Experiment gives SrZrO3 (Pnma) a volume of 13.79 Å³/atom (diffraction). PBE gives tetragonal perovskite SrZrO₃ an average volume per atom of 14.2 Å³/atom. In experiments on MgTe (P63mc), the volume is 32.42 Å³/atom (diffraction). SevenNet-l3i5 (machine-learned potential) predicts that MgTe (space group F4̄3m, #216) has an average volume per atom of 34.6 Å³/atom. PET-OMAD-S (machine-learned potential) gives Cd2STe (space group R3m) an average volume per atom of 29.2 Å³/atom. Experimentally, NiFe (P4/mmm) has a volume of 11.49 Å³/atom (diffraction). PBEsol gives L10 NiFe (space group P4/mmm, #123) an average volume per atom of 10.8 Å³/atom. PBE gives Sr₂TiNbO₆ (space group I4/m, #87) an average volume per atom of 12.8 Å³/atom. MACE-MPA-0 (machine-learned potential) predicts that Ga₂Al₂GeO₈ (space group C2/m, #12) has an average volume per atom of 10.6 Å³/atom. PBEsol predicts that MnAsO3 (space group R3m) has an average volume per atom of 12.5 Å³/atom. In experiments on In (I4/mmm), the volume is 26.14 Å³/atom (diffraction). PET-MAD-S 1.6 (machine-learned potential) predicts that In (space group I4/mmm, #139) has an average volume per atom of 26.0 Å³/atom. PET-OMAD-S (machine-learned potential) gives GaAlSb₂ (space group Cm, #8) an average volume per atom of 28.8 Å³/atom. r2SCAN predicts that GeSiO₄ (space group C222₁, #20) has an average volume per atom of 14.3 Å³/atom. PBE predicts that In₄PSb₂As (space group Pm, #6) has an average volume per atom of 32.3 Å³/atom. PBEsol gives collapsed tetragonal CaFe2As2 (space group I4/mmm) an average volume per atom of 15.8 Å³/atom. PET-OMat-S (machine-learned potential) gives RhCuAl₄ (space group I422, #97) an average volume per atom of 15.4 Å³/atom. Experiment gives HfN (Fm-3m) a volume of 11.53 Å³/atom (diffraction). WC gives rock-salt HfN an average volume per atom of 11.5 Å³/atom. MACE-MPA-0 (machine-learned potential) gives BSbO₄ (space group I4₁/amd, #141) an average volume per atom of 9.3 Å³/atom. PBE predicts that CdHgTe2 (space group P-4m2) has an average volume per atom of 36.6 Å³/atom. LDA gives SbGaSe₂Te (space group Cm, #8) an average volume per atom of 25.1 Å³/atom. PBEsol predicts that Mg3Cu2Ag3 (space group C222) has an average volume per atom of 15.9 Å³/atom. PBEsol predicts that SnPb2SiGe4 (space group I-4) has an average volume per atom of 27.8 Å³/atom. PBE gives PbSi₂ (space group P3m1, #156) an average volume per atom of 26.9 Å³/atom. PBE gives In₂AlGa₅ (space group Fmmm, #69) an average volume per atom of 20.8 Å³/atom. PET-OMat-S (machine-learned potential) gives Cs₃KLi₂La₂Cl₁₂ (space group P4̄m2, #115) an average volume per atom of 31.5 Å³/atom. PET-OMat-S (machine-learned potential) predicts that FePt₂Ni (space group P4/mmm, #123) has an average volume per atom of 13.6 Å³/atom. Measurements on CsI (Pm-3m) find a volume of 47.62 Å³/atom (diffraction). MS2 predicts that CsCl-type CsI (space group Pm-3m) has an average volume per atom of 49.4 Å³/atom. PET-MAD-S 1.6 (machine-learned potential) predicts that Cd₄H₅F₃ (space group P4̄3m, #215) has an average volume per atom of 11.9 Å³/atom. LDA predicts that In₂Ga₃AlAs₆ (space group C2, #5) has an average volume per atom of 23.9 Å³/atom. r2SCAN gives Zn₃CdSe₄ (space group P4̄3m, #215) an average volume per atom of 24.2 Å³/atom. PBE gives Sc3CuS3TeSe (space group P-6) an average volume per atom of 31.4 Å³/atom. LDA predicts that LiWO₃ (space group R3̄c, #167) has an average volume per atom of 10.2 Å³/atom. When YVO4 (I41/amd) is measured, the volume is 13.28 Å³/atom (diffraction). PET-OMAD-S (machine-learned potential) gives zircon-type YVO₄ an average volume per atom of 13.1 Å³/atom. PBE predicts that In₈As₃PSb₄ (space group P3m1, #156) has an average volume per atom of 32.6 Å³/atom. r2SCAN+D3(BJ) predicts that In₂GaSeS₃ (space group P3m1, #156) has an average volume per atom of 24.7 Å³/atom.